Calculated properties

Compound; Space group; Case; Theory; Remark; Result; measured
fcc calcium; Fm-3m; -; DFT-r2SCAN; -; B_0 18 GPa; bulk modulus = 17.2 GPa (fcc, 298 K, annealed)
BaPO3F (barium monofluorophosphate); P2_1/c; -; DFT-r2SCAN; -; "ρ_calc 4.34 g/cm3; E_compound − E_competing phases -21 meV/atom; energy of cohesion 5.59 eV atom⁻¹"; -
C1 Mn6 N1 Zn2; P4/mmm; -; DFT-r2SCAN; the magnetic order is undecided; "max. atomic moment 3.29 Bohr magnetons; magnetisation μ_0M 0.54 T; Fermi-level spin polarization magnitude 16 %; min(E_non-FM) − E_FM -18 meV per magnetic atom"; -
CdI2-type GeI2; P-3m1; -; r²SCAN+U+rVV10; -; formation energy per atom -0.31 eV atom⁻¹; formation enthalpy = -77.83 kJ/mol, or -0.2689 eV/atom (powder, 298 K, solution calorimetry)
Ga1 O3 Sc1; P6_3cm; Fe atom occupying a Sc lattice site (FeSc); r²SCAN, against HSE06's band edges; -; "donor transition level below the conduction band minimum 3.57 eV; depth ΔE of the deepest defect level from the closer of E_c and E_v 1.42 eV; acceptor energy level E_A measured from the top of the valence band 3.80 eV"; -
Ga1 Hf1 Pd2; P6_3/mmc; (10-11)-oriented surface; DFT-r2SCAN; -; WF 3.89 eV; -
Ba2 Bi1 Er1 O6; C2/m; Rh atom occupying a Bi lattice site (RhBi); r²SCAN, against HSE06's band edges; 4f levels left out; "donor transition level below the conduction band minimum 2.02 eV; acceptor energy level E_A measured from the top of the valence band 2.22 eV; depth ΔE of the deepest defect level from the closer of E_c and E_v 1.65 eV"; -
rock-salt CaO; Fm-3m; interstitial N; r²SCAN, against HSE06's band edges; -; "donor transition level below the conduction band minimum 3.18 eV; acceptor energy level E_A measured from the top of the valence band 2.70 eV; depth ΔE of the deepest defect level from the closer of E_c and E_v 2.62 eV"; -
Hg1 Mg3 S4; P-43m; Ni interstitial defect (Ni_i); r²SCAN, against HSE06's band edges; -; "donor transition level below the conduction band minimum 0.56 eV; depth ΔE of the deepest defect level from the closer of E_c and E_v 1.27 eV"; -
Al3 Cu1 Ge2 Sc3; P-62m; -; DFT-r2SCAN; -; magnetic moment 0.00 μB per atom; -
SeF6 (selenium hexafluoride); R-3; -; optB86b-vdW; -; formation energy per atom -1.67 eV atom⁻¹; -
Ga5 P3 Te3; Cc; -; DFT-HSE06; -; calculated VBM–CBM gap 0.93 eV; -
N2 O14 S3; Cc; -; r²SCAN+rVV10; -; average volume per atom 13.1 Å^3/atom; volume = 13.88 Å³/atom (diffraction)
lakargiite (calcium zirconate); -; (0 1 0)-oriented surface; DD-RSH-CAM, as a correction to r²SCAN; "from the mean of two faces 1.3 eV apart; about 1.2 eV more on a face of like energy"; "ionization energy (IE) calculated with the DD-RSH-CAM hybrid functional 7.11 eV; E_vac − E_CBM (DD-RSH-CAM) 0.13 eV"; -
Cu2CdSiSe3S; Cm; (001) surface; r²SCAN+rVV10; -; E_surf 0.46 J/m²; -
Ag1 Al1 Te4 Zn2; I-42m; -; r²SCAN+rVV10; -; average volume per atom 29.2 Å^3/atom; -